DFT results

SrNiSnGe₂ in I4mm, #107
functional: r²SCAN
ρab (phonon-limited, 300 K): 15.80 μΩ-cm
c-axis resistivity due to electron-phonon scattering at 300 K: 26.95 μΩ-cm
electron-phonon coupling parameter: 0.405
electronic mean free path at T = 300 K: 8.564 nm

BaCaCuAl in R3m, on the lattice of BaCaCuGa
functional: PBEsol
ρab (phonon-limited, 300 K): 64.01 μΩ-cm
c-axis resistivity due to electron-phonon scattering at 300 K: 89.85 μΩ-cm
electron-phonon coupling parameter: 0.551
electronic mean free path at T = 300 K: 3.877 nm

Y₂SnN in R3̄m, #166
functional: r²SCAN
ρab (phonon-limited, 300 K): 24.69 μΩ-cm
c-axis resistivity due to electron-phonon scattering at 300 K: 92.11 μΩ-cm
electron-phonon coupling parameter: 0.346
electronic mean free path at T = 300 K: 7.360 nm

LaScSe₂ in R3m, #160, fixed YScSe₂ cell
functional: r²SCAN
ρab (phonon-limited, 300 K): 25.36 μΩ-cm
c-axis resistivity due to electron-phonon scattering at 300 K: 49.91 μΩ-cm
electron-phonon coupling parameter: 0.148
electronic mean free path at T = 300 K: 12.65 nm

RhB in P6̄m2, #187
functional: r²SCAN
ρab (phonon-limited, 300 K): 45.75 μΩ-cm
c-axis resistivity due to electron-phonon scattering at 300 K: 94.25 μΩ-cm
electron-phonon coupling parameter: 0.566
electronic mean free path at T = 300 K: 4.452 nm

AgPd in I4₁/amd, #141
functional: r²SCAN
ρab (phonon-limited, 300 K): 2.681 μΩ-cm
c-axis resistivity due to electron-phonon scattering at 300 K: 3.688 μΩ-cm
electron-phonon coupling parameter: 0.058
electronic mean free path at T = 300 K: 65.91 nm

WMoC₂ in P6̄, #174
functional: PBEsol
ρab (phonon-limited, 300 K): 19.74 μΩ-cm
c-axis resistivity due to electron-phonon scattering at 300 K: 28.05 μΩ-cm
electron-phonon coupling parameter: 0.264
electronic mean free path at T = 300 K: 10.30 nm

ScPt₂Sn in P6₃/mmc, #194
functional: r²SCAN
ρab (phonon-limited, 300 K): 14.10 μΩ-cm
c-axis resistivity due to electron-phonon scattering at 300 K: 53.06 μΩ-cm
electron-phonon coupling parameter: 0.282
electronic mean free path at T = 300 K: 9.796 nm

BaPd₂Si in R3̄m, #166
functional: r²SCAN
ρab (phonon-limited, 300 K): 12.60 μΩ-cm
c-axis resistivity due to electron-phonon scattering at 300 K: 175.5 μΩ-cm
electron-phonon coupling parameter: 0.514
electronic mean free path at T = 300 K: 6.349 nm

Sc2PN in R-3m
functional: r²SCAN
ρab (phonon-limited, 300 K): 22.07 μΩ-cm
c-axis resistivity due to electron-phonon scattering at 300 K: 36.66 μΩ-cm
electron-phonon coupling parameter: 0.228
electronic mean free path at T = 300 K: 13.62 nm

TiP-type ZrAs, P = 5 GPa
functional: r²SCAN
ρab (phonon-limited, 300 K): 27.73 μΩ-cm
c-axis resistivity due to electron-phonon scattering at 300 K: 44.36 μΩ-cm
electron-phonon coupling parameter: 0.227
electronic mean free path at T = 300 K: 8.893 nm
measured: ZrAs (P63/mmc) at ambient pressure: resistivity = 393 μΩ cm (powder, 300 K, four-lead)

HfNb₂Ti₃N₆ in P312, #149, fixed HfNb₂Mo₃N₆ cell
functional: PBEsol
ρab (phonon-limited, 300 K): 19.68 μΩ-cm
c-axis resistivity due to electron-phonon scattering at 300 K: 52.71 μΩ-cm
electron-phonon coupling parameter: 0.481
electronic mean free path at T = 300 K: 4.244 nm

Hf2Zr3TiN6 in P-62m
functional: r²SCAN
ρab (phonon-limited, 300 K): 42.19 μΩ-cm
c-axis resistivity due to electron-phonon scattering at 300 K: 13.51 μΩ-cm
electron-phonon coupling parameter: 0.479
electronic mean free path at T = 300 K: 6.461 nm

Ta₂Mo₄C₃N₃ in P3m1, #156
functional: PBEsol
remark: doubtful
ρab (phonon-limited, 300 K): 21.33 μΩ-cm
c-axis resistivity due to electron-phonon scattering at 300 K: 393.8 μΩ-cm
electron-phonon coupling parameter: 1.847
electronic mean free path at T = 300 K: 5.568 nm

TaRh₄Al₅ in P4/mmm, #123, fixed TaNi₄Al₅ cell
functional: r²SCAN
ρab (phonon-limited, 300 K): 8.579 μΩ-cm
c-axis resistivity due to electron-phonon scattering at 300 K: 11.45 μΩ-cm
electron-phonon coupling parameter: 0.176
electronic mean free path at T = 300 K: 26.07 nm

V₄ZnCuC₂ in P6̄m2, #187
functional: r²SCAN
ρab (phonon-limited, 300 K): 80.51 μΩ-cm
c-axis resistivity due to electron-phonon scattering at 300 K: 72.81 μΩ-cm
electron-phonon coupling parameter: 0.761
electronic mean free path at T = 300 K: 2.120 nm